First-principles data

NiMnO2(OH)2 [P21, monoclinic] was studied in r²SCAN+U, where its volume equals 7.7 Å³/atom.

BaCO3 [P213, cubic] was studied in PBE, where its volume equals 16.1 Å³/atom. In the lab, BaCO3 (Pnma) shows a volume of 15.23 Å³/atom (298 K, diffraction).

Within r²SCAN+rVV10, SrCdSiS4 [Ama2] is found to have a density of 3.57 g/cm³, an energy above competing phases of -17 meV/atom and a cohesive energy of 4.25 eV/atom. Experiment gives SrCdSiS4 (orthorhombic) a density of 3.559 g/cm³ (single crystal, calculated from X-ray cell).

Hg3SbF6 [P-31m] was studied in r²SCAN+rVV10, where its density equals 8.48 g/cm³, its energy above competing phases equals -16 meV/atom, its cohesive energy equals 2.88 eV/atom and its states at Fermi level equals 0.08 per eV per atom.